Computed values

DFT (r2SCAN) predicts that tetragonal ZrNbAl6 (001) [P4/mmm] has a surface energy of 2.03 J/m2. r2SCAN with the gap of HSE06, with independent particles gives KTaSb2O6 [Pc] a film's extinction coefficient k at 193 nm of 1.37 and a film's refractive index n at 193 nm of 2.14. DFT (r2SCAN) predicts that cubic nickel(II) sulfide (331) [Fm-3m] (no spin) has a surface energy of 0.55 J/m2. DFT-PBEsol predicts that orthorhombic Mg5Al6O14 [Pmma] has a density of 3.54 g/cm³ and an energy above competing phases of 53 meV/atom. r2SCAN+rVV10 gives monoclinic RaPtH3 (001) [C2/c] a surface energy of 0.47 J/m2. strained cells' levels (r2SCAN, without spin-orbit coupling) gives rhombohedral Cu4TiTeSe3 [R3m] (temperature: 300, bands: hse06, carriers: electrons, doping: 19) an electrons' deformation potential of 2.2 eV. DFT (r2SCAN) predicts that the (010) surface of Cs2RbGaOS2 [P21/c] has a surface energy of 0.27 J/m2. Experiment gives Zn2SiO4 (R-3) a volume of 12.46 Å³/atom (diffraction). PBEsol, at 300 K with vibrations gives zinc silicate-II a volume at 300 K with vibrations by PBEsol of 11.39 Å³ per atom. DFT (r2SCAN) predicts that the (310) surface of monoclinic Co4Al13 [C2/m] (no spin) has a surface energy of 1.48 J/m2. MPB, on r2SCAN+rVV10 with the gap of HSE06 gives monoclinic In2Te3Se2 [C2/m] a least pitch of two waveguides at 1550 nm of 928 nm. r2SCAN+U gives orthorhombic FeGa2(PO4)3 [Cmcm] a shear modulus of 79 GPa and a Young's modulus of 195 GPa. r2SCAN+rVV10 predicts that orthorhombic Cd2GaSbS2 [Cmc2_1] has a volume of 26.1 Å³/atom. hybrid DFT (HSE06) gives Ag2Hg5GeS8 [I-4m2] a calculated band gap of 0.68 eV. DFT (r2SCAN) gives cubic LiPtAl2 [Fm-3m] a net magnetic moment of 0.00 μB/atom. DFT (r2SCAN) predicts that Rb2GaAlSn4 [C2] has a net magnetic moment of 0.00 μB/atom. When AlSb (F-43m) is measured, the density is 4.26 g/cm³ (300 K) and the cohesive energy is 3.6 eV per atom. DFT (r2SCAN) predicts that hexagonal aluminum antimonide [P6_3mc] has a density of 4.19 g/cm³, an energy above competing phases of -267 meV/atom and a cohesive energy of 3.34 eV/atom.